Within GGA-PBEsol, ZnSiO3 (C2/m, #12) is found to have a volume per atom of 12.0 A^3/atom. Measurements on ZnSiO3 (C2/c) find a volume of 11.05 Å³/atom (diffraction).
β-FeB (Pnma, #62) was studied in GGA-PBE, where its density of states N(E) averaged over approximately E_F ± 0.2 eV equals 0.761 states/eV per atom, its spin polarisation near the Fermi level equals -63.37 % and its maximum local spin moment equals 1.301 μ_B. Experiment gives it an ordered moment of 1.1 μB (for Fe, 4 K, magnetisation).
CdZnTe2 (P3m1, #156) was studied in PBE0@PBE, where its calculated minimum direct band gap equals 2.127 eV.
Neutral nickel on the vanadium site (Ni_V) in VNiSi (F-43m, #216) (supercell size: 24 atoms) was studied in GGA-PBE (remark: doubtful), where its density of states N(E) averaged over approximately E_F ± 0.4 eV equals 0.874 states/eV per atom and its spin polarisation near the Fermi level equals 31.52 %.
monoclinic WP2 was studied in MACE-MPA-0 (machine-learned potential), where its volume per atom equals 14.9 A^3/atom. In the lab, it shows a volume of 14.60 Å³/atom (diffraction).
Hf2SSe2Te (Pm, #6) was studied in rev-vdW-DF2, where its E_f equals -1.30 eV per atom.
A two-dimensional crystal of Zn4Pb3GeO8 was studied in GGA-PBE (remark: doubtful), where its ionization potential (IP) equals 4.10 eV.
In substituting for Ge in MgGeN2 (P3m1) (1 in 9) was studied in GGA-PBE, where its lattice parameter along the a axis equals 3.260 Å, its lattice constant c equals 5.454 Å, its mean dopant–nearest-neighbour distance equals 2.064 Å and its atomic volume change ΔΩ/Ω_0 equals 1.653 %.
Within DFT-LDA, C (Ia-3) is found to have a volume per atom of 5.4 A^3/atom. In experiments on C (Fd-3m), the volume is 5.67 Å³/atom (303 K, diffraction).
Neutral tellurium on the selenium site (TeSe) (site 1 of 2) in CsRbTeSe4 (Cm, #8) (supercell size: 28 atoms) was studied in GGA-PBE, where its calculated maximum bandgap in the neighbourhood of the Fermi energy equals 0.956 eV and its calculated energy separation between the highest filled and lowest empty states equals 0.956 eV.
Within vdW-DF, germanium replacing gallium (GeGa) in CuGaS2 (R-3m, #166) (1/7 substitution) (remark: doubtful: it includes the strain energy of another functional's geometry) is found to have an energy of substitution of 0.54 eV.
Ga2B2N2SbAs (Pm) was studied in GGA-PBEsol, where its density of states N(E) averaged over approximately E_F ± 0.4 eV equals 0.074 states/eV per atom and its enthalpy of mixing ΔH_mix from the Pmn21 end members GaBNAs and GaBNSb equals 27.66 meV per atom.
Within GGA-PBE, chlorine replacing oxygen (ClO) in cubic MgO2 (6.25% Cl-doped) is found to have a lattice parameter along the a axis of 4.991 Å, a mean dopant–nearest-neighbour distance of 2.165 Å and an atomic volume change ΔΩ/Ω_0 of 6.451 %.
Within GGA-PBE, Gd4LuSc3O12 (P-1, #2) is found to have a density ρ of 7.175 g/cc, a mean distance to the closest neighbouring atom of 2.147 Å, a lattice parameter along the a axis of 5.545 Å, a unit cell dimension b of 5.814 Å, a lattice constant c of 8.119 Å and a mean Sc–neighbor distance (6 nearest neighbors) of 2.128 Å.
Within vdW-DF2, the (11-20) surface of Al3As2Sb (P3m1) (4.1 Å film) is found to have a calculated minimum direct band gap of 2.083 eV.
PdNi2 (P-3m1, #164) was studied in GGA-PBE (remark: without LO-TO splitting), where its highest Γ-point phonon frequency equals 255 cm^-1.